HSE06 hybrid DFT gives In2AlP3 (P3m1) a theoretical widest gap near the Fermi level of 1.904 eV and a theoretical gap between filled and empty levels of 1.904 eV.

DFT (PBEsol) predicts that a (10-10)-oriented MoAl5 surface (P6322) (film thickness 4.2 Å) has a density of states within about 0.2 eV of the Fermi level of 0.694 states/eV per atom.

DFT (PBEsol) gives S on the N site (site 3 of 3) in Ti3Nb2N5 (C2/m) (1 out of 15) a substitution energy of 2.52 eV.

PBE0@PBE predicts that a sheet of SbBr3 (R-3) (3 layers) has an ionization potential of 7.57 eV.

PET-OMAD-S (machine-learned potential) gives the neutral Cu vacancy in WMoCuAl5 (P4/mmm) (supercell size: 32 atoms, reference: pure elements) a defect formation energy of 1.50 eV.

r2SCAN meta-GGA predicts that Sc on the Ca site in CaHgGeSb2 (P-6m2) (12.5% Sc doping) has a lattice constant a of 4.539 Å, a lattice constant c of 16.64 Å and a change in volume per atom of -3.462 %.

DFT (PBE) gives the neutral Al vacancy (next to 3 As and 1 Sb) in In3Al2As3Sb2 (Cm) (supercell size: 30 atoms, reference: pure elements) a defect formation energy of 3.03 eV.

LAK gives WPt (P4/mmm) a density of states within about 0.4 eV of the Fermi level of 0.668 states/eV per atom.

PBE+D3(BJ) predicts that 1T-HfSe2 (P-3m1) has a lattice constant a of 3.716 Å and a lattice constant c of 6.066 Å. When it is measured, a = 3.748 Å (CdI2 type).

MACE-MPA-0+D3(BJ) (machine-learned potential) gives TiGe2O6 (C2) an energy of formation of -2.26 eV per atom.

DFT (PBEsol) predicts that the neutral Te vacancy in B1 PbTe (32-atom simulation cell) has a mean outward shift of the defect site's first shell of neighbours of -0.115 Å and a largest shift of a host atom of 0.520 Å.

PET-MAD-S 1.6 (machine-learned potential) predicts that FeSi-type OsSi (P213) has a volume of 13.4 Å³ per atom. As measured, it has a volume of 13.22 Å³/atom (diffraction).

DFT (PBE) gives Lu2Y2N3F3 (Pm) a volume of 14.6 Å³ per atom.

DFT (PBE) predicts that a neutral W interstitial in WO3 (P4/mmm) (under -0.5% of biaxial strain in the (001) plane, 32-atom cell) (remark: doubtful: the moment doesn't fit the electron count, so bands are partly filled on this k-mesh) has a net spin moment of the cell of 1.825 μB and a largest spin moment on one atom of 1.929 μB.

DFT (PBEsol) predicts that Cd on the Sc site (site 2 of 3) in ScYN2 (P3m1) (1 out of 9) (remark: doubtful) has a net spin moment of the cell of 0.261 μB and a largest spin moment on one atom of 0.009 μB.

DFT (PBEsol) gives Y2Re4SiGeC2 (Amm2) a volume of 15.5 Å³ per atom.